Computed values

Task: estimate the HSE06 result for CrSe (I4/mmm).
Answer: site magnetic moment (max.) 3.37 μ_B, volume magnetization μ0M 0.00 T and magnetic energy difference ΔE = E_other − EFM (lowest-energy other order) -416 meV per magnetic atom
In the lab, CrSe (phase not stated) shows an ordered moment of 2.9 μB (for Cr, in the basal plane, only the component perpendicular to c; non-collinear umbrella structure, total moment is larger, neutron diffraction).

Q: What does r²SCAN give for TiMnSi (P-62m)?
A: The site magnetic moment (max.) is 3.07 μ_B, the volume magnetization μ0M is 0.67 T, the Fermi-level spin polarization magnitude is 29 % and the magnetic energy difference ΔE = E_other − EFM (lowest-energy other order) is 80 meV per magnetic atom.

Task: estimate the r²SCAN result for Pt2Au2IrO5 (Pm) (remark: the magnetic order is undecided).
Answer: site magnetic moment (max.) 0.23 μ_B, volume magnetization μ0M 0.01 T, Fermi-level spin polarization magnitude 0.00 % and magnetic energy difference ΔE = E_other − EFM (lowest-energy other order) -3 meV per magnetic atom

Q: What does r²SCAN give for ReFeNi2 (Pmmm)?
A: The site magnetic moment (max.) is 3.00 μ_B, the volume magnetization μ0M is 0.99 T, the Fermi-level spin polarization magnitude is 1 % and the magnetic energy difference ΔE = E_other − EFM (lowest-energy other order) is 14 meV per magnetic atom.

Task: estimate the r²SCAN result for Fe4RhPd (P3m1).
Answer: site magnetic moment (max.) 3.24 μ_B, volume magnetization μ0M 2.00 T, Fermi-level spin polarization magnitude 71 % and magnetic energy difference ΔE = E_other − EFM (lowest-energy other order) 87 meV per magnetic atom

Task: estimate the r²SCAN result for V6Mo13N20 (P-31m) (remark: the magnetic order is undecided).
Answer: site magnetic moment (max.) 1.82 μ_B, volume magnetization μ0M 0.04 T and Fermi-level spin polarization magnitude 14 %

Task: estimate the r2SCAN+U result for Cu3MgGeTc3O12 (R3).
Answer: site magnetic moment (max.) 1.50 μ_B, volume magnetization μ0M 0.00 T and magnetic energy difference ΔE = E_other − EFM (lowest-energy other order) -153 meV per magnetic atom

Task: estimate the r²SCAN result for ZrTiMn3Ni (R3).
Answer: site magnetic moment (max.) 3.18 μ_B, volume magnetization μ0M 0.41 T and Fermi-level spin polarization magnitude 14 %

Task: estimate the r2SCAN+U result for La2FeVO6 (P21/c).
Answer: site magnetic moment (max.) 3.95 μ_B, volume magnetization μ0M 0.29 T and magnetic energy difference ΔE = E_other − EFM (lowest-energy other order) -59 meV per magnetic atom

Q: What does r²SCAN give for Ca2VMoN4 (P63/mmc) (remark: the magnetic order is undecided)?
A: The site magnetic moment (max.) is 0.88 μ_B, the volume magnetization μ0M is 0.14 T, the Fermi-level spin polarization magnitude is 49 % and the magnetic energy difference ΔE = E_other − EFM (lowest-energy other order) is 0.0 meV per magnetic atom.

Q: What does r²SCAN give for CrCoIrPdPtZn3 (P4mm)?
A: The site magnetic moment (max.) is 1.84 μ_B, the volume magnetization μ0M is 0.36 T, the Fermi-level spin polarization magnitude is 8 % and the magnetic energy difference ΔE = E_other − EFM (lowest-energy other order) is 4 meV per magnetic atom.

Q: What does r²SCAN give for La2CuMnPO2Te (P4/nmm)?
A: The site magnetic moment (max.) is 3.77 μ_B, the volume magnetization μ0M is 0.00 T and the magnetic energy difference ΔE = E_other − EFM (lowest-energy other order) is -530 meV per magnetic atom.

Task: estimate the r²SCAN result for MAB phase Mn2AlB2.
Answer: site magnetic moment (max.) 2.39 μ_B, volume magnetization μ0M 0.00 T, Fermi-level spin polarization magnitude 0.00 % and magnetic energy difference ΔE = E_other − EFM (lowest-energy other order) -139.3 meV per magnetic atom
Experiment gives it an ordered moment of 0.71 μB (for Mn, 1.6 K, neutron powder diffraction).

Task: estimate the r2SCAN+rVV10 result for VTe4 (P4/mcc).
Answer: site magnetic moment (max.) 1.83 μ_B, volume magnetization μ0M 0.00 T and magnetic energy difference ΔE = E_other − EFM (lowest-energy other order) -58 meV per magnetic atom

Q: What does r2SCAN+U give for La3Cu2InO9 (P-3c1)?
A: The site magnetic moment (max.) is 0.89 μ_B, the volume magnetization μ0M is 0.00 T and the magnetic energy difference ΔE = E_other − EFM (lowest-energy other order) is -237 meV per magnetic atom.

Q: What does r2SCAN+U give for Sr2YCoO5 (Pbcm)?
A: The site magnetic moment (max.) is 2.75 μ_B, the volume magnetization μ0M is 0.00 T and the magnetic energy difference ΔE = E_other − EFM (lowest-energy other order) is -11 meV per magnetic atom.

Task: estimate the r²SCAN result for RhPd2 (P-3m1) (remark: the magnetic order is undecided).
Answer: site magnetic moment (max.) 0.43 μ_B, volume magnetization μ0M 0.22 T, Fermi-level spin polarization magnitude 44 % and magnetic energy difference ΔE = E_other − EFM (lowest-energy other order) 0.0 meV per magnetic atom

Task: estimate the r²SCAN result for TiRu3B2 (P63/mcm) (remark: the magnetic order is undecided).
Answer: site magnetic moment (max.) 0.28 μ_B, volume magnetization μ0M 0.03 T, Fermi-level spin polarization magnitude 8 % and magnetic energy difference ΔE = E_other − EFM (lowest-energy other order) 2 meV per magnetic atom

Task: estimate the r²SCAN result for CrNiC (R-3m).
Answer: site magnetic moment (max.) 1.23 μ_B, volume magnetization μ0M 0.00 T, Fermi-level spin polarization magnitude 0.00 % and magnetic energy difference ΔE = E_other − EFM (lowest-energy other order) -12 meV per magnetic atom

Task: estimate the r2SCAN+rVV10 result for K3Mn5Al2O14 (Cm).
Answer: site magnetic moment (max.) 3.24 μ_B, volume magnetization μ0M 0.00 T and magnetic energy difference ΔE = E_other − EFM (lowest-energy other order) -7 meV per magnetic atom

Task: estimate the PBEsol result for Lu4FeCo3C4 (P-4m2).
Answer: site magnetic moment (max.) 0.84 μ_B, volume magnetization μ0M 0.00 T, Fermi-level spin polarization magnitude 0.00 % and magnetic energy difference ΔE = E_other − EFM (lowest-energy other order) -7 meV per magnetic atom

Task: estimate the r2SCAN+rVV10 result for AuTaSe (P-3) (remark: the magnetic order is undecided).
Answer: site magnetic moment (max.) 0.29 μ_B, volume magnetization μ0M 0.00 T, Fermi-level spin polarization magnitude 0.00 % and magnetic energy difference ΔE = E_other − EFM (lowest-energy other order) -2 meV per magnetic atom

Q: What does r²SCAN give for LaV3SiBi (Pmmn) (remark: the magnetic order is undecided)?
A: The site magnetic moment (max.) is 1.68 μ_B, the volume magnetization μ0M is 0.00 T, the Fermi-level spin polarization magnitude is 0.00 % and the magnetic energy difference ΔE = E_other − EFM (lowest-energy other order) is -1 meV per magnetic atom.

Q: What does r²SCAN give for ordered CrTe0.5Se0.5 (P-6m2)?
A: The site magnetic moment (max.) is 3.76 μ_B, the volume magnetization μ0M is 1.08 T, the Fermi-level spin polarization magnitude is 100 % and the magnetic energy difference ΔE = E_other − EFM (lowest-energy other order) is 58 meV per magnetic atom.

Q: What does r2SCAN+rVV10 give for Ca3Mn4Bi4Te (R-3m)?
A: The site magnetic moment (max.) is 4.31 μ_B, the volume magnetization μ0M is 0.00 T and the magnetic energy difference ΔE = E_other − EFM (lowest-energy other order) is -216 meV per magnetic atom.

Q: What does r²SCAN give for CsMnIrH6 (P21/c)?
A: The site magnetic moment (max.) is 3.81 μ_B, the volume magnetization μ0M is 0.00 T and the magnetic energy difference ΔE = E_other − EFM (lowest-energy other order) is -98 meV per magnetic atom.

Q: What does r²SCAN give for Y2Ti3B2 (Pmmn)?
A: The site magnetic moment (max.) is 1.00 μ_B, the volume magnetization μ0M is 0.00 T, the Fermi-level spin polarization magnitude is 0.00 % and the magnetic energy difference ΔE = E_other − EFM (lowest-energy other order) is -11 meV per magnetic atom.

Task: estimate the r²SCAN result for Mn4Fe4C (I4/mmm).
Answer: site magnetic moment (max.) 3.92 μ_B, volume magnetization μ0M 0.47 T, Fermi-level spin polarization magnitude 74 % and magnetic energy difference ΔE = E_other − EFM (lowest-energy other order) -83.3 meV per magnetic atom

Q: What does SCAN give for Be3B14 (R3m) (remark: the magnetic order is undecided)?
A: The site magnetic moment (max.) is 0.09 μ_B, the volume magnetization μ0M is 0.05 T and the Fermi-level spin polarization magnitude is 7 %.

Task: estimate the r2SCAN+rVV10 result for Cd4MnTeSe4 (I-4) (remark: the magnetic order is undecided).
Answer: site magnetic moment (max.) 4.31 μ_B, volume magnetization μ0M 0.20 T and magnetic energy difference ΔE = E_other − EFM (lowest-energy other order) -4 meV per magnetic atom

Task: estimate the r²SCAN result for CoNi2Ge2 (Pnma).
Answer: site magnetic moment (max.) 0.91 μ_B, volume magnetization μ0M 0.00 T, Fermi-level spin polarization magnitude 0.00 % and magnetic energy difference ΔE = E_other − EFM (lowest-energy other order) -15 meV per magnetic atom

Task: estimate the r²SCAN result for Fe2CoNi2Pt (P4/mmm).
Answer: site magnetic moment (max.) 3.08 μ_B, volume magnetization μ0M 1.57 T, Fermi-level spin polarization magnitude 66 % and magnetic energy difference ΔE = E_other − EFM (lowest-energy other order) 6 meV per magnetic atom